First-principles data

Calculations on In3 O6 Ti1 (R3) with revPBE (remark: doubtful: it includes the strain energy of another functional's geometry) yield a formation energy from the elements of -1.68 eV atom⁻¹.
With GGA-PBEsol, we obtain for Cl3 Li2 N3 Na1 Sc3 (Cm) a mean Na–neighbor distance (6 nearest neighbors) of 2.598 angstrom and a mean Li–neighbor distance (6 nearest neighbors) of 2.521 angstrom.
With PBE+D3(BJ), we obtain for the (100) rutile germanium dioxide surface (P4₂/mnm) (11.1 Å film) a calculated band gap of 1.93 eV. As measured, bulk GeO2 (rutile, P42/mnm) has a band gap of 4.68 eV (10 K, optical absorption).
Calculations on the (112̄0) C2 Nb1 Ti1 surface (R3̄m) (9.3 Å film) with PET-OMAD-S (machine-learned potential) yield a surface energy γ of 3.67 J m⁻².
With r2SCAN meta-GGA, we obtain for ordered CdS₀.₈₇₅Se₀.₁₂₅ (Cmmm) a calculated widest gap in the density of states around EF of 0.436 eV and a calculated highest occupied to lowest unoccupied eigenvalue gap of 0.436 eV.
Calculations on the (101̄0) Ni2 Pd1 surface (P3̄m1) (6.9 Å film) with GGA-PBE (remark: doubtful) yield a net magnetization of 0.58 μ_B/atom.
With PET-OMat-S (machine-learned potential), we obtain for a neutral nitrogen interstitial defect in Re2 Zr1 (P6₃/mmc) (36-atom cell, Re-rich) an E_f of 0.48 eV.
With PBE+D3(BJ), we obtain for HfVSe4 (P2/m) an electronic DOS in a window of about ±0.2 eV centered on the Fermi energy of 0.454 states/eV per atom, a spin polarisation near the Fermi level of 69.59 % and a largest atomic spin magnetic moment of 1.231 μB.